## BiSbSeTe2 in P21/m, monoclinic, +2.4% biaxial strain in the (010) plane, other dimensions held
SevenNet-0+D3(BJ) (machine-learned potential) results
lowest optical phonon at the zone centre (negative if imaginary): 29.99 cm⁻¹

## Ti2PdNiSi4 in Pm, monoclinic
AM05 results
density of states within about 0.2 eV of the Fermi level: 0.455 states/eV per atom

## B2NP in P-6m2, hexagonal, at 6 GPa
GFN1-xTB (tight binding) results
remark: doubtful: it relaxed to a cell whose proportions differ from the given one's by over 8%
volume: 11.3 Å³/atom

## LiSbTi2S6 in R3, rhombohedral, +1.5% uniaxial strain along [0001], other dimensions held
PBE results
remark: doubtful
hole mass (harmonic mean over directions): 1.940 m_e

## CuAuO2 in R-3m
r2SCAN results
formation energy: -0.05 eV/atom

## Sn3GeO4 in C2/m, monoclinic
rev-vdW-DF2 results
volume: 17.2 Å³/atom

## orthorhombic perovskite BaTiO3
SevenNet-0 (machine-learned potential) results
volume: 13.6 Å³/atom
observed: volume 12.87 Å³/atom (diffraction)

## SnSi2O6 in C2, monoclinic, +3% uniaxial strain along [100], other dimensions held
PBEsol results
energy relative to the unstrained cell: 2.007 meV/atom
uniaxial stress, positive in tension: 1.551 GPa

## Na2NbSbO6 in R-3, rhombohedral
SevenNet-0 (machine-learned potential) results
formation energy: -2.03 eV/atom

## magnesite (MgCO3), +3% biaxial strain in the (0001) plane
optB88-vdW results
energy relative to the unstrained cell: 14.29 meV/atom
mean in-plane stress, positive in tension: 7.684 GPa

## SnGe in P63mc, hexagonal, +2.4% biaxial strain in the (11-20) plane
PBE results
lowest optical phonon at the zone centre (negative if imaginary): 40.38 cm⁻¹

## MgZnO2 in P-3m1, trigonal, -2.4% uniaxial strain along [11-20]
HSE06@PBE results
calculated band gap: 3.76 eV
observed: Mg0.5Zn0.5O (alloy): band gap 4.5 eV (film, metastable solid solution)

## Mg2GeO2S2 in Cm, -1.2% biaxial strain in the (001) plane
LDA results
calculated band gap: 0.81 eV

## Na4HgAs2 in R-3m
r2SCAN results
hole mass (harmonic mean over directions): 0.678 m_e

## Ca2TiSnO6 in P4/mmm
LAK results
calculated band gap: 2.37 eV

## Cu2TeSe in P-6m2, hexagonal, -1% biaxial strain in the (0001) plane
MS2 results
density of states within about 0.2 eV of the Fermi level: 0.514 states/eV per atom
energy relative to the unstrained cell: 1.346 meV/atom
mean in-plane stress, positive in tension: -1.068 GPa

## Pt2Ge in P63/mmc, hexagonal, at 15 GPa
LDA+SOC results
density of states within about 0.2 eV of the Fermi level: 0.625 states/eV per atom

## SrCaTi2O6 in Cmcm, +2% biaxial strain in the (001) plane, other dimensions held
PBE0 results
calculated band gap: 4.10 eV

## PbMnPAs in P3m1, trigonal
LDA results
volume: 19.6 Å³/atom

## Al3NPSb in P3m1, trigonal, +1.5% uniaxial strain along [11-20]
PBEsol results
density of states within about 0.2 eV of the Fermi level: 0.262 states/eV per atom
energy relative to the unstrained cell: 0.638 meV/atom
uniaxial stress, positive in tension: 0.852 GPa

## beta-SiC, +0.75% uniaxial strain along [110]
PBEsol results
remark: doubtful: the result may have an error that comes from the set-up or the analysis
electron effective mass: 0.29 m_e
observed: unstrained SiC (zincblende, F-43m): electron mass 0.31 m_e

## NiSi in Pnma, on the lattice of NiGe
PBE results
density of states within about 0.2 eV of the Fermi level: 0.341 states/eV per atom

## Mg4Ta2S9 in P-3c1, trigonal
TPSS results
hole mass (harmonic mean over directions): 0.580 m_e

## InNaO in P4/mmm, tetragonal, -1.2% biaxial strain in the (001) plane
r2SCAN results
density of states within about 0.2 eV of the Fermi level: 0.190 states/eV per atom
mean Fermi velocity: 6.331 10⁵ m/s